| Crystal | Space group | System | Method | Remark | Result | lab value |
|---|---|---|---|---|---|---|
| MgKAs | P4/nmm, No. 129 | - | PET-MAD-S 1.6 (machine-learned potential) | - | κ_l,avg (300 K) 4.117 W/(m·K); 300 K lattice thermal conductivity (LTC) transverse to the c axis 5.364 W/(m·K); phonon thermal conductivity along the c-axis at 300 K 1.624 W/(m·K); mean κ_lat of the monoisotopic crystal at T = 300 K 4.189 W/(m·K) | - |
| Al2InPAs2 | P3m1, No. 156 | -2.25% [1-100] uniaxial strain | PET-OMat-S (machine-learned potential) | - | κ_l,avg (300 K) 15.62 W/(m·K); 300 K lattice thermal conductivity (LTC) transverse to the c axis 18.75 W/(m·K); phonon thermal conductivity along the c-axis at 300 K 9.347 W/(m·K); mean κ_lat of the monoisotopic crystal at T = 300 K 15.63 W/(m·K) | - |
| w-BN | - | sheared by +1.5% between the [11-20] and [0001] axes | PET-OMAD-S (machine-learned potential) | - | κ_l,avg (300 K) 662.4 W/(m·K); 300 K lattice thermal conductivity (LTC) transverse to the c axis 680.2 W/(m·K); phonon thermal conductivity along the c-axis at 300 K 626.7 W/(m·K); mean κ_lat of the monoisotopic crystal at T = 300 K 1145 W/(m·K) | unstrained BN (P63/mmc): thermal conductivity 420 W/(m K) (in the basal plane, 295 K, time-domain thermoreflectance); unstrained BN (cubic, F-43m): thermal conductivity 6 W/(cm K), or 600 W/(m K) (polycrystal); unstrained BN (hexagonal, P63/mmc): thermal conductivity 3 W/(m K) (along c, approximate value) |
| zinc-blende ZnS | F-43m, No. 216 | - | PET-OMAD-S (machine-learned potential) | - | κ_l,avg (300 K) 45.23 W/(m·K); mean κ_lat of the monoisotopic crystal at T = 300 K 52.27 W/(m·K) | thermal conductivity 27 W/(m K) (m-ZnS grade) |
| diamond (C) | - | under 4 GPa pressure | DFT-PBEsol | - | κ_l,avg (300 K) 2437 W/(m·K); mean κ_lat of the monoisotopic crystal at T = 300 K 3347 W/(m·K) | C (diamond, Fd-3m) at ambient pressure: thermal conductivity 2000 W/(m K) (type I) |
| ordered Sc0.25Al0.75N | P3m1, No. 156 | - | PET-MAD-S 1.6 (machine-learned potential) | - | κ_l,avg (300 K) 89.37 W/(m·K); 300 K lattice thermal conductivity (LTC) transverse to the c axis 113.0 W/(m·K); phonon thermal conductivity along the c-axis at 300 K 42.15 W/(m·K); mean κ_lat of the monoisotopic crystal at T = 300 K 89.43 W/(m·K) | - |
| chalcopyrite-type LiPN2 | - | under 20 GPa pressure | PET-OMat-S (machine-learned potential) | - | κ_l,avg (300 K) 77.25 W/(m·K); 300 K lattice thermal conductivity (LTC) transverse to the c axis 73.25 W/(m·K); phonon thermal conductivity along the c-axis at 300 K 85.25 W/(m·K); mean κ_lat of the monoisotopic crystal at T = 300 K 80.97 W/(m·K) | - |
| spinel Rh2MgO4 | Fd-3m, No. 227 | - | PET-MAD-S 1.6 (machine-learned potential) | - | κ_l,avg (300 K) 52.44 W/(m·K); mean κ_lat of the monoisotopic crystal at T = 300 K 52.74 W/(m·K) | - |
| zinc-blende CdTe | F-43m | at 1 GPa | PET-MAD-S 1.6+D3(BJ) (machine-learned potential) | - | κ_l,avg (300 K) 4.663 W/(m·K); mean κ_lat of the monoisotopic crystal at T = 300 K 4.756 W/(m·K) | CdTe (F-43m) at ambient pressure: thermal conductivity 0.06 W/(cm K) (300 K) |
| MgS | F-43m | - | PET-MAD-S 1.6 (machine-learned potential) | - | κ_l,avg (300 K) 50.03 W/(m·K); mean κ_lat of the monoisotopic crystal at T = 300 K 53.28 W/(m·K) | - |
| hexagonal La2O2S | P-3m1, No. 164 | - | PET-OMat-S+D3(BJ) (machine-learned potential) | - | κ_l,avg (300 K) 10.90 W/(m·K); 300 K lattice thermal conductivity (LTC) transverse to the c axis 12.05 W/(m·K); phonon thermal conductivity along the c-axis at 300 K 8.611 W/(m·K); mean κ_lat of the monoisotopic crystal at T = 300 K 10.92 W/(m·K) | thermal conductivity 0.05 W/(cm K), or 5 W/(m K) (hexagonal, single crystal) |
| Al3P2Sb | I-4m2, No. 119 | - | PET-OMat-S+D3(BJ) (machine-learned potential) | - | κ_l,avg (300 K) 24.96 W/(m·K); 300 K lattice thermal conductivity (LTC) transverse to the c axis 29.67 W/(m·K); phonon thermal conductivity along the c-axis at 300 K 15.53 W/(m·K); mean κ_lat of the monoisotopic crystal at T = 300 K 25.22 W/(m·K) | - |
| cubic AlAs | - | (111) biaxial strain, ε = +0.8% | PET-MAD-S 1.6 (machine-learned potential) | - | κ_l,avg (300 K) 87.90 W/(m·K); 300 K lattice thermal conductivity (LTC) transverse to the c axis 87.42 W/(m·K); phonon thermal conductivity along the c-axis at 300 K 88.86 W/(m·K); mean κ_lat of the monoisotopic crystal at T = 300 K 87.90 W/(m·K) | unstrained AlAs (F-43m): thermal conductivity 98 W/(m K) (300 K); unstrained AlAs (sphalerite, F-43m): thermal conductivity 84 W/(m K) (300 K); unstrained AlAs (zincblende, F-43m): thermal conductivity 0.8 W/(cm K) |
| layered α-AlLiO2 | - | under 1.5 GPa pressure | PET-MAD-S 1.6 (machine-learned potential) | - | κ_l,avg (300 K) 27.04 W/(m·K); 300 K lattice thermal conductivity (LTC) transverse to the c axis 34.58 W/(m·K); phonon thermal conductivity along the c-axis at 300 K 11.96 W/(m·K); mean κ_lat of the monoisotopic crystal at T = 300 K 28.42 W/(m·K) | AlLiO2 (P41212) at ambient pressure: thermal conductivity 13.5 W/(m K) (300 K, experimental value quoted from Ortiz et al.) |
| 6H-SiC | - | - | PET-OMat-S (machine-learned potential) | - | κ_l,avg (300 K) 321.9 W/(m·K); 300 K lattice thermal conductivity (LTC) transverse to the c axis 356.8 W/(m·K); phonon thermal conductivity along the c-axis at 300 K 252.2 W/(m·K); mean κ_lat of the monoisotopic crystal at T = 300 K 361.7 W/(m·K) | thermal conductivity 4.9 W/(cm K), or 490 W/(m K) (6H, 300 K), thermal conductivity 490 W/(m K) (6H, single crystal, in the basal plane, 300 K, high purity), thermal conductivity 273 W/(m K) (6H, single crystal, along c, 300 K, semi-insulating) |
| antiperovskite Sr3NSb | - | under 1 GPa pressure | PET-OMat-S (machine-learned potential) | - | κ_l,avg (300 K) 2.675 W/(m·K); mean κ_lat of the monoisotopic crystal at T = 300 K 2.682 W/(m·K) | - |
| AlBN2 | P-4m2, No. 115 | - | PET-OMat-S+D3(BJ) (machine-learned potential) | - | κ_l,avg (300 K) 104.9 W/(m·K); 300 K lattice thermal conductivity (LTC) transverse to the c axis 113.6 W/(m·K); phonon thermal conductivity along the c-axis at 300 K 87.70 W/(m·K); mean κ_lat of the monoisotopic crystal at T = 300 K 107.5 W/(m·K) | - |
| ScB3N4 | P-43m | - | DFT-PBEsol | doubtful | κ_l,avg (300 K) 9.114 W/(m·K); mean κ_lat of the monoisotopic crystal at T = 300 K 9.137 W/(m·K) | - |
| rock-salt CaS | Fm-3m | - | PET-MAD-S 1.6 (machine-learned potential) | - | κ_l,avg (300 K) 24.34 W/(m·K); mean κ_lat of the monoisotopic crystal at T = 300 K 26.14 W/(m·K) | - |
| 2H delafossite AlCuO2 | - | - | PET-OMat-S (machine-learned potential) | - | κ_l,avg (300 K) 45.14 W/(m·K); 300 K lattice thermal conductivity (LTC) transverse to the c axis 43.83 W/(m·K); phonon thermal conductivity along the c-axis at 300 K 47.77 W/(m·K); mean κ_lat of the monoisotopic crystal at T = 300 K 45.72 W/(m·K) | AlCuO2 (delafossite, R-3m): thermal conductivity 3.5 W/(m K) (298 K, bulk material) |
| calcite-type GaBO3 | - | - | PET-MAD-S 1.6 (machine-learned potential) | - | κ_l,avg (300 K) 15.25 W/(m·K); 300 K lattice thermal conductivity (LTC) transverse to the c axis 14.70 W/(m·K); phonon thermal conductivity along the c-axis at 300 K 16.34 W/(m·K); mean κ_lat of the monoisotopic crystal at T = 300 K 15.54 W/(m·K) | - |
| zinc-blende BP | F-43m, No. 216 | (111) biaxial strain, ε = -4.5% | PET-MAD-S 1.6 (machine-learned potential) | - | κ_l,avg (300 K) 764.9 W/(m·K); 300 K lattice thermal conductivity (LTC) transverse to the c axis 794.1 W/(m·K); phonon thermal conductivity along the c-axis at 300 K 706.4 W/(m·K); mean κ_lat of the monoisotopic crystal at T = 300 K 885.0 W/(m·K) | unstrained BP (F-43m): thermal conductivity 490 W/(m K), thermal conductivity 350 W/(m K) (300 K); unstrained BP (zincblende, F-43m): thermal conductivity 4.6 W/(cm K), or 460 W/(m K) |
| antifluorite Li2Te | - | +2.4% [111] uniaxial strain | PET-OMAD-S+D3(BJ) (machine-learned potential) | - | κ_l,avg (300 K) 9.030 W/(m·K); 300 K lattice thermal conductivity (LTC) transverse to the c axis 8.686 W/(m·K); phonon thermal conductivity along the c-axis at 300 K 9.717 W/(m·K); mean κ_lat of the monoisotopic crystal at T = 300 K 9.674 W/(m·K) | - |
| zinc-blende GaAs | - | sheared by +1.5% between the [110] and [001] axes | PET-MAD-S 1.6 (machine-learned potential) | - | κ_l,avg (300 K) 37.54 W/(m·K); mean κ_lat of the monoisotopic crystal at T = 300 K 38.41 W/(m·K) | unstrained GaAs (F-43m): thermal conductivity 0.46 W/(cm K) (300 K) |